Simulation summary

YBC (Cmcm, orthorhombic)
functional: r²SCAN
share of sunlight that a flat surface absorbs: 54 %
plasmonic quality −ε1/ε2 at 633 nm: 0.00
reflectance at 633 nm: 45 %
transmittance of daylight through a film 10 nm thick: 37 %
contrast of the reflectance between polarisations at 633 nm: 19 points
ratio of the second-greatest to the greatest of the three principal plasma energies: 0.85

CuAlSi$_2$As$_4$ (I$\bar{4}$, tetragonal)
functional: HSE06
theoretical least direct gap: 1.41 eV

In$_5$Sn$_3$ (Cmcm, orthorhombic)
functional: r2SCAN, from the Fermi surface
mean plasma frequency: 4.23 eV

LaIr$_3$Be$_2$ (P6/mmm, hexagonal)
functional: r²SCAN
energy of formation: -0.70 eV/atom

LaGaGeI (R-3m), temperature: 300
functional: r2SCAN+D4
share of the heat-carrying phonons' scattering that is by four-phonon collisions at 300 K by the Boltzmann equation in r2SCAN: 7 %
free path beyond which half of the heat is carried at 300 K by the Boltzmann equation in r2SCAN: 44.4 nm

Ag$_2$CuTaSe$_4$ (P$\bar{4}$2m, tetragonal)
functional: PBE
volume: 28.2 Å³/atom

BaSrBi (I4/mmm)
functional: r2SCAN+rVV10
density: 5.72 g/cm³
cohesive energy: 3.26 eV/atom
states at Fermi level: 0.213 per eV per atom

NaAs$_4$O$_6$Br (C2/m, monoclinic)
functional: r2SCAN+rVV10
volume: 16.9 Å³/atom
experiment: NaAs4O6Br (Pnma): volume 16.65 Å³/atom (diffraction)

RhAlSi (F$\bar{4}$3m, cubic)
functional: a learned potential, on a structure that the potential relaxed and DFT didn't
volume by a learned potential, on a structure that it relaxed and DFT didn't: 15.45 Å³ per atom
formation energy by a learned potential, on a structure that it relaxed and DFT didn't: -0.596 eV per atom
energy above rivals by a learned potential, on a structure that it relaxed and DFT didn't: 165 meV per atom

BaInSn (P6$_3$mc, hexagonal)
functional: r²SCAN
phonon-limited resistivity at 300 K along the best direction in r2SCAN: 37.52 μΩ cm
ratio of the highest to the lowest resistivity by direction in r2SCAN: 2.98
phonon-limited resistivity at 77 K by Ziman's formula in r2SCAN: 15.12 μΩ cm
rise of the phonon-limited resistivity with temperature at 300 K in r2SCAN: 0.34 % per K
Drude lifetime of the electrons at 300 K in r2SCAN: 7.6 fs
plasma energy in r2SCAN: 3.08 eV

BaTaNbO6 (P-1)
functional: r2SCAN, of the electrons alone, at long wavelengths
refractive index: 2.162
birefringence: 0.212

MgPdF$_4$ (I4/mcm, tetragonal)
functional: r²SCAN
volume: 11.3 Å³/atom

MgPtSn (P4$_2$/mmc, tetragonal)
functional: r²SCAN
mean absorption of a small sphere in water from 700 to 1350 nm: 3.2 μm² per μm³
mean absorption of a small sphere in water from 400 to 700 nm: 31.6 μm² per μm³

NaCdVO$_4$ (Cmcm, orthorhombic), temperature: 300
functional: Boltzmann equation in r2SCAN
mean lattice thermal conductivity in r2SCAN at 300 K: 2.4 W/(m K)
lattice thermal conductivity in its worst direction at 300 K by the Boltzmann equation in r2SCAN: 2.05 W/(m K)
ratio of the best direction's lattice thermal conductivity to the worst's at 300 K by the Boltzmann equation in r2SCAN: 1.36
mean width of the phonons, as a share of their frequency, at 300 K by the Boltzmann equation in r2SCAN: 5.9 %
share of the lattice thermal conductivity that is tunnelling between modes at 300 K by the Boltzmann equation in r2SCAN: 19 %

SrTl$_2$Ga$_2$ (I4/mmm, tetragonal)
functional: r²SCAN
density: 8.02 g/cm³
energy above competing phases: 82 meV/atom
cohesive energy: 2.62 eV/atom
states at Fermi level: 0.20 per eV per atom

Ta$_2$B$_2$O$_7$(C$_2$O$_4$) (Cm, monoclinic)
functional: PBE
density: 3.16 g/cm³
energy above competing phases: 66 meV/atom
cohesive energy: 6.81 eV/atom

RhBO$_3$ (R$\bar{3}$c, rhombohedral), temperature: 300
functional: Boltzmann equation in r2SCAN
mean lattice thermal conductivity in r2SCAN at 300 K: 62.9 W/(m K)
lattice thermal conductivity in its worst direction at 300 K by the Boltzmann equation in r2SCAN: 59.04 W/(m K)
ratio of the best direction's lattice thermal conductivity to the worst's at 300 K by the Boltzmann equation in r2SCAN: 1.10
mean width of the phonons, as a share of their frequency, at 300 K by the Boltzmann equation in r2SCAN: 0.6 %
share of the lattice thermal conductivity that is tunnelling between modes at 300 K by the Boltzmann equation in r2SCAN: 0.0 %

sodium antimonite (NaSbO$_2$) (P2$_1$/m, monoclinic)
functional: HSE06+D3
energy of formation: -1.51 eV/atom

PbBi$_2$S$_4$ (Pnma, orthorhombic)
functional: r²SCAN
static permittivity: 108.6

MgSnS2 (I41/amd)
functional: derived from perturbation theory for the dielectric response (r2SCAN)
largest principal refractive index: 4.51
mean Born charge of Sn: 5.19 e

YIr5 (P6/mmm)
functional: r²SCAN
net moment: 0.00 μB/atom

NaBiO2 (C2/c)
functional: r²SCAN
density: 7.06 g/cm³
energy above competing phases: -19 meV/atom
cohesive energy: 3.74 eV/atom

calcium chloride iodide (CaICl) (P2$_1$3, cubic)
functional: r²SCAN
theoretical least direct gap: 5.21 eV

Ca$_5$Pt$_3$ (I4/mcm, tetragonal)
functional: r²SCAN
volume: 24.2 Å³/atom

Cs$_4$BaAs$_2$ (P4$_2$/mcm, tetragonal)
functional: r2SCAN+rVV10
energy above competing phases: 7 meV/atom

SrSb2 (P21/m)
functional: r2SCAN+rVV10
plasmonic quality −ε1/ε2 at 532 nm: 0.00
reflectance at 532 nm: 48 %
transmittance of daylight through a film 10 nm thick: 24 %
contrast of the reflectance between polarisations at 532 nm: 9 points

AgHgAuI$_4$ (I$\bar{4}$, tetragonal)
functional: DD-r2SCANH with spin-orbit coupling
theoretical band gap: 1.92 eV

Bi2GeTe4 (P-3m1)
functional: r2SCAN+rVV10
remark: without LO-TO splitting
top optical phonon: 155 cm-1
experiment: Bi2GeTe4 (R-3m): highest zone-centre phonon 152 cm⁻¹ (single crystal, 300 K, Raman scattering)

Li2CaTa2O7 (I4/mmm)
functional: HSE06
theoretical least direct gap: 4.19 eV

Re$_3$BeAlSi$_4$ (Imm2, orthorhombic)
functional: time-dependent LDA
main peak of electron energy loss by TDDFT: 22.3 eV

KTlCl4 (I41/a)
functional: r2SCAN+rVV10
net moment: 0.00 μB/atom

ScVB$_4$ (P6/mmm, hexagonal)
functional: r²SCAN
volume: 8.8 Å³/atom